Calculations on Sr4Rh2TiO9 in P321 with r²SCAN shifted to the HSE06 gap yield a n$_{∞}$ of 2.14, an optical dielectric constant of 4.59, a refractive index n (λ = 589 nm) of 2.21, a long-wavelength refractive-index anisotropy of 0.276, a Δn(589 nm) of 0.330 and an Abbe number (ν$_{d}$) of 22.
With r²SCAN, we obtain for Hf6MoPt in I4/mmm a mean imaginary part of the interband dielectric function from 800 to 2500 nm of 42.
Calculations on RbPbCuS2 in P2/c with r²SCAN+rVV10 yield an electron DOS mass m$_{de}$ of 0.53 m_e, an electron effective density of states (Nc) at 300 K of 9.7e+18 per cm³, an energy separation between the two lowest conduction bands of 0.70 eV, a hole eff. mass of 1.0 m_e, a density of states effective mass of holes of 1.7 m_e and a valence band effective density of states N$_{v}$ at 300 K of 5.3e+19 per cm³.
With r²SCAN+rVV10, we obtain for C$_{18}$H$_{12}$F$_{4}$MnN$_{2}$O$_{6}$ in P$\bar{1}$ a volume of 9.7 Å3/atom. When C18H12F4MnN2O6 (P-1) is measured, the volume is 10.73 Å³/atom (291 K, diffraction).
With GW (G0W0@r²SCAN), we obtain for strontium magnesium arsenide (Sr$_{2}$MgAs$_{2}$) in Cmc2$_{1}$ a computed minimum direct energy gap of 2.26 eV, a QP renormalization factor Z$_{VBM}$ of 0.76, a Z$_{CBM}$ of 0.79, a computed electronic band gap E$_{g}$ with SOC included of 2.20 eV and a computed minimum direct band gap with spin-orbit coupling of 2.20 eV.
With HSE06, we obtain for B2 rubidium chloride a computed minimum direct energy gap of 6.59 eV and a computed electronic band gap E$_{g}$ with SOC included of 6.50 eV. In experiments on RbCl (Fm-3m), the band gap is 8.3 eV.
With HSE06, we obtain for CsPbPuCl₆ in No. 1 a computed band-gap energy of 3.61 eV.
Calculations on HgCd4Te5 in R3m with r²SCAN+rVV10 yield an electron DOS mass m$_{de}$ of 0.065 m_e, an electron effective density of states (Nc) at 300 K of 4.1e+17 per cm³, an energy separation between the two lowest conduction bands of 0.92 eV, a hole eff. mass of 0.76 m_e, a density of states effective mass of holes of 1.4 m_e and a valence band effective density of states N$_{v}$ at 300 K of 4.2e+19 per cm³.
With r²SCAN, we obtain for strontium lanthanum boride (Sr$_{3}$LaB$_{24}$) in Cmmm a CIE L* of 58, an a* of -4, a b* of -6 and a metric chroma C*$_{ab}$ of 7.
With HSE06, we obtain for TlLuGeS$_{3}$ in P2$_{1}$/m a computed minimum direct energy gap of 1.84 eV, a computed electronic band gap E$_{g}$ with SOC included of 1.56 eV and a computed minimum direct band gap with spin-orbit coupling of 1.83 eV.
With r²SCAN, we obtain for Ta$_{2}$NiGa$_{3}$ intermetallic in P6$_{3}$/mmc a ħω_p (intraband, unscreened) of 3.16 eV, a minimum unscreened ħω_p over polarizations of 2.47 eV, an energy of the lowest-lying plasmon of 19.13 eV, a solar-weighted absorptance of an optically thick sample of 46 %, a light transmittance τ$_{v}$ of a 10 nm layer of 21 % and a width of the hyperbolic region of 0.00 eV.
Calculations on Ir$_{2}$Sn$_{3}$ intermetallic in P6$_{3}$/mmc with r²SCAN yield an optical dielectric constant (real part, 633 nm) of 1.5 and an imaginary part of the dielectric function at 633 nm of 15.
Calculations on Zr$_{3}$CBiN in P$\bar{3}$m1 with r²SCAN yield a reflectance at 450 nm of 46 %, a reflectance at 550 nm of 63 %, a reflectance at 633 nm of 66 % and a reflectance at 650 nm of 66 %.
Calculations on Y2IrPtGa4 in Amm2 with r²SCAN yield a ħω_p of 4.32 eV, a r.m.s. Fermi speed of 5.28 ×10⁵ m/s, a ρλ of 14.9 ×10⁻¹⁶ Ω m², a smallest principal plasma frequency of 3.61 eV, a highest plasma frequency ω$_{p}$ in any direction of 5.13 eV and a ρλ product along the best axis of 10.8 ×10⁻¹⁶ Ω m².
Calculations on bismuth aluminum oxide (BiAlO$_{3}$) in R$\bar{3}$c with r²SCAN shifted to the HSE06 gap + SOC yield a n$_{∞}$ of 2.55, an optical dielectric constant of 6.51, a refractive index n (λ = 589 nm) of 2.73, a long-wavelength refractive-index anisotropy of 0.026, a Δn(589 nm) of 0.059 and an Abbe number (ν$_{d}$) of 10.
Calculations on Cs4Zr6BBr17 in P-421m with HSE06 yield a computed band-gap energy of 1.63 eV.